At the r2SCAN+rVV10 level, the LuTaOs2(331) surface (Fm-3m) shows a surface energy of 3.04 J/m². According to r²SCAN, the ThAl2Ge2(0001) surface (P-3m1) has a surface energy of 0.68 J/m². According to r²SCAN, the K3Sr2Ca2Bi3F20(010) surface (Cmmm) has a surface energy of 0.30 J/m². According to r2SCAN+rVV10, the PdRuTe4(010) surface (P21/c) has a work function of 4.64 eV. According to r²SCAN, Ba3VO5 (P4/ncc) has a formation energy of -2.95 eV per atom. At the r²SCAN level, NiCu2In5Sn (P4/mbm) shows a density of 8.47 g/cm³, an energy above competing phases of 71 meV/atom, a cohesive energy of 3.12 eV/atom and a states at Fermi level of 0.36 per eV per atom. According to r²SCAN, Ca2C3 (C2/m) has a bulk modulus of 85 GPa. Measurements on it find a bulk modulus of 84 GPa (monoclinic C2/m, synchrotron powder XRD on decompression). At the r²SCAN level, Hf3TaWSi3N (P-31m) shows a mean surface energy of the equilibrium shape of 2.30 J/m², a share of the equilibrium shape on its main form of face of 24 %, a flatness of the equilibrium shape of 1, an elongation of the equilibrium shape of 1, a sphericity of the equilibrium shape of 0.96 and a formation energy of a 5 nm particle of -0.739 eV per atom.